Simulation summary

Calculations on trigonal CuAgF6 [P312, trigonal] ([11-20], [1-100] shear strain component = +1.2%) with HSE06 yield a lowest optical phonon at the zone centre (negative if imaginary) of 143.7 cm⁻¹.
Calculations on rhombohedral Ga2In3P2Sb3 [R3m, rhombohedral] ([0001] axis strained uniaxially by -1%) with r2SCAN yield a mean transverse strain of 0.239 %.
With GFN1-xTB (tight binding), we obtain for hexagonal BN ([11-20] axis strained uniaxially by -0.5%) a volume of 9 Å³ per atom. Experimentally, unstrained BN (P63/mmc) has a volume of 9.04 Å³/atom (diffraction).
With PET-MAD-S 1.6 (machine-learned potential), we obtain for RaAg2Cl6 [Immm] an energy of formation of -1.3 eV per atom.
With PBEsol, we obtain for tetragonal W2CdBaO8 [I-4m2, tetragonal] a mean electron mass of 0.96 electron masses.
With PBEsol, we obtain for tetragonal W5Mo3 [I-4m2, tetragonal] a volume of 16 Å³ per atom.
Calculations on monoclinic HgCdBeTe3 [Cm, monoclinic] with PET-OMAD-S+D3(BJ) (machine-learned potential) yield a volume of 29 Å³ per atom.
Calculations on tetragonal InK4I5 [I4/m, tetragonal] with r2SCAN yield a mean electronic relative permittivity of 3.305, a long-wavelength refractive index (mean over directions) of 1.818 and a birefringence (extraordinary less ordinary index) of 0.072.
With PET-OMat-S (machine-learned potential), we obtain for Ca3MgCu2 [P4/mmm] (-0.5% biaxial strain in the (100) plane) a lowest optical phonon at the zone centre (negative if imaginary) of 67.97 cm⁻¹.
With PBEsol+D3(BJ), we obtain for alpha-MgCl2 [R-3m, rhombohedral] a computed band gap of 5.5 eV. Experimentally, it has a band gap of 9.2 eV.
Calculations on AgPS [Pnma] with PBEsol yield a density of states within about 0.4 eV of the Fermi level of 0.070 states/eV per atom, a shear modulus (Hill average) of 20.72 GPa, a Young's modulus (Hill average) of 56.31 GPa, a Poisson's ratio (Hill average) of 0.359, a longitudinal speed of sound in a polycrystal of 4.467 km/s and a transverse speed of sound in a polycrystal of 2.096 km/s.
Calculations on rhombohedral Ga2In5N5As2 [R3m, rhombohedral] (at a pressure of 3 GPa) with HSE06 yield a volume of 17 Å³ per atom.
With PBEsol, we obtain for monoclinic Sn4SiGe3 [Cm, monoclinic] an energy of formation of 0.1 eV per atom.
Calculations on hexagonal ZrSiC2 [P63mc, hexagonal] ((0001) plane strained biaxially by -0.75%) with vdW-DF2 yield an energy relative to the unstrained cell of 1.421 meV/atom and a mean in-plane stress, positive in tension of -2.115 GPa.
With TPSS, we obtain for tetragonal Ga2Se2Te [I41md, tetragonal] ((110) plane strained biaxially by -4.5%) an energy relative to the unstrained cell of 15.73 meV/atom and a mean in-plane stress, positive in tension of -1.942 GPa.
With HSE06, we obtain for monoclinic CdCu2SiSeTe3 [Cm, monoclinic] (-3% [100] uniaxial strain, lateral dimensions fixed) a computed band gap of 1.3 eV.
With PBEsol, we obtain for rhombohedral Ga4CdP4Se [R3m, rhombohedral] a mean electron mass of 0.10 electron masses.
With PET-MAD-S 1.6 (machine-learned potential), we obtain for cubic SnCuPdLu [F-43m, cubic] (remark: without LO-TO splitting) a top optical phonon of 139 cm⁻¹.
With PBEsol, we obtain for Au [Fm-3m] (-1.5% uniaxial strain along [001]) (remark: doubtful: the k-mesh, or the interpolation on it, may be too coarse) a resistivity from phonons at 300 K (in the basal plane) of 2.408 μΩ cm, a resistivity from phonons at 300 K (along c) of 2.392 μΩ cm, an electron-phonon coupling constant λ of 0.168 and an electrons' mean free path at 300 K of 36.24 nm. In experiments on unstrained Au (Fm-3m), the resistivity is 2.4 μΩ cm (bulk value), the resistivity is 2.35 μΩ cm (DC) and the electron–phonon coupling constant is 0.13 (femtosecond pump-probe reflectivity).
With PBEsol, we obtain for rhombohedral Ga3BP4 [R3m, rhombohedral] (remark: without LO-TO splitting) a top optical phonon of 717 cm⁻¹.
Calculations on trigonal Cu2V4CN [P-3m1, trigonal] with PET-OMAD-S (machine-learned potential) (remark: without LO-TO splitting) yield a top optical phonon of 730 cm⁻¹.
With PBEsol, we obtain for rhombohedral CrV3Ta2 [R-3m, rhombohedral] a computed band gap of 0.0 eV.
With PBEsol, we obtain for anatase-type ZrO2 [I41/amd] (at 8 GPa) a volume of 14 Å³ per atom. Measurements on ZrO2 (P21/c) at ambient pressure find a volume of 11.88 Å³/atom (diffraction).
With SevenNet-l3i5 (machine-learned potential), we obtain for tetragonal BiAuF4 [I41/amd, tetragonal] a lowest optical phonon at the zone centre (negative if imaginary) of -54.96 cm⁻¹.
Calculations on monoclinic Au2AgTeSe3I [Cm, monoclinic] ([001] axis strained uniaxially by -1.5%) with PBEsol yield a computed smallest direct gap of 0.553 eV.
With r2SCAN, we obtain for tetragonal Zn2MgO3 [I4/mmm, tetragonal] (at a pressure of 4.5 GPa) a mean lattice thermal conductivity at 300 K of 18.66 W/(m K), a lattice thermal conductivity across the c axis at 300 K of 20.40 W/(m K) and a mean lattice thermal conductivity at 300 K with a single isotope of each element of 19.02 W/(m K).
Calculations on orthorhombic IrRu2W [Cmcm, orthorhombic] with PBEsol (remark: without LO-TO splitting) yield a top optical phonon of 248 cm⁻¹.
Calculations on orthorhombic Nb4CN [Cmmm, orthorhombic] (using the Hf4CN cell parameters) with r2SCAN yield a density of states within about 0.2 eV of the Fermi level of 0.733 states/eV per atom.
With PET-OMat-S (machine-learned potential), we obtain for MnPd2In [Fm-3m] (at 10 GPa) a lowest optical phonon at the zone centre (negative if imaginary) of 129.8 cm⁻¹.
With r2SCAN, we obtain for orthorhombic AgNiSr2Si6 [Amm2, orthorhombic] an energy of formation of -0.3 eV per atom.
With HISS, we obtain for tetragonal BaFr2Cl4 [I4/mmm, tetragonal] (remark: doubtful) a hole mass (harmonic mean over directions) of 2.761 m_e.
Calculations on monoclinic Zn2PtPdIr2Ca4 [Cm, monoclinic] with HSE06 yield a volume of 21 Å³ per atom.